First-principles data

PSF3 in P-3m1
functional: r²SCAN+D4
volume: 21.5 Å³/atom

SnZnF6 in R-3
functional: r2SCAN meta-GGA
volume: 13.3 Å³/atom
measured: volume = 13.55 Å³/atom (diffraction)